Computed values

At the PBE+D3 level, lacunar spinel GaNb4S8 shows a formation energy from the elements of -1.08 eV per atom.

At the SCAN level, Ag shows an isotropic shear modulus of 31.0 GPa, an E (polycrystalline average) of 85.0 GPa, a Poisson coefficient ν in the isotropic approximation of 0.371, a c11 of 132 GPa, a c12 of 98.2 GPa and a c13 of 98.2 GPa. As measured, it has a shear modulus of 30.3 GPa (fcc), a Young's modulus of 80 GPa (fcc), a Poisson's ratio of 0.367 (293 K, isotropic aggregate), a C11 of 124 GPa (single crystal, 300 K) and a C12 of 90 GPa (fcc, single crystal).

At the OFR2 level, ZrS3 [P21/m] shows a formation energy from the elements of -1.36 eV per atom. In experiments on it, the formation enthalpy is -619.8 kJ/mol (powder, assessed value from Chemical Thermodynamics of Zirconium).

According to r²SCAN+rVV10, Ag2CrO4 [Pnma] has a cell parameter a of 9.953 Å, a unit-cell parameter b of 6.915 Å and a cell length c of 5.442 Å. When Ag2CrO4 (Pnma) is measured, a = 10.065, b = 7.013, c = 5.538 Å (powder X-ray diffraction, on the paper's own axes).

At the BLYP level, NdTe2 [P4/nmm] shows a volume per atom of 33.4 Å3/atom. In experiments on it, the volume is 29.30 Å³/atom (diffraction).

At the revPBE+D3 level, Tl3TaS4 [I-43m] (remark: D3 may have made this false) shows a formation energy from the elements of -0.68 eV per atom.

According to HSE06+D3, B2 MgAg [Pm-3m] has a c33 of 100 GPa, a c44 of 64.2 GPa and a c66 of 64.2 GPa. Experimentally, MgAg (Pm-3m) has a C44 of 51.7 GPa (beta', single crystal, 77 K).

At the HSE level, PrScO3 [Pnma] (remark: 4f levels left out) shows a calculated electronic band gap of 6.11 eV. As measured, it has a band gap of 4.74 eV.

According to HSE, Cu2ZnSiS4 [Pmn21] (single point on the r2SCAN geometry) has a calculated electronic band gap of 2.67 eV. Experiment gives it a band gap of 3.25 eV (orthorhombic, wurtzite-derived).

At the CAM-B3LYP level, P2Se5 [P21/c] (geometry optimized at the r²SCAN+rVV10 level) shows a calculated electronic band gap of 4.79 eV.

According to r²SCANh, zinc-blende SiC has an ε∞ of 6.28. Experiment gives it an electronic permittivity of 6.52 (3C, index squared extrapolated to zero photon energy, refractive index extrapolation).

At the optB86b-vdW level, skutterudite RhSb3 shows an isotropic shear modulus of 53.4 GPa, an E (polycrystalline average) of 135 GPa, a Poisson coefficient ν in the isotropic approximation of 0.259, a c11 of 181 GPa, a c12 of 49.0 GPa and a c13 of 49.0 GPa.

According to HSE, K2ReH9 [P-62m] has a volume per atom of 12.2 Å3/atom. Experiment gives K2ReH9 (P-62m) a volume of 12.23 Å³/atom (diffraction).

At the HSE level, CsCl-type CsI [Pm-3m] shows an isotropic shear modulus of 5.86 GPa, an E (polycrystalline average) of 14.7 GPa, a Poisson coefficient ν in the isotropic approximation of 0.258, a c11 of 21.9 GPa, a c12 of 4.2 GPa and a c13 of 4.2 GPa. As measured, it has a shear modulus of 7.2 GPa, a Young's modulus of 18 GPa (cubic, polycrystal, 293 K), a Poisson's ratio of 0.255 (298 K, adiabatic, Hill average of single-crystal elastic constants, ultrasonic), a C11 of 24.5 GPa (CsCl type, single crystal, 298 K) and a C12 of 6.59 GPa (CsCl type, single crystal, 286 K, adiabatic).

At the r²SCAN with independent particles and HSE06's gap, at 589 nm level, NdScO3 [Pnma] (on the r2SCAN structure) shows a real part of the refractive index of 2.07 and an optical anisotropy Δn of 0.0508. Measurements on NdScO3 (Pnma) find a refractive index of 2.15 (film, ellipsometry at 400 nm).

At the rVV10 level, PbHfO3 [Pbam] shows a c33 of 252 GPa, a c44 of 71.3 GPa and a c66 of 79.1 GPa.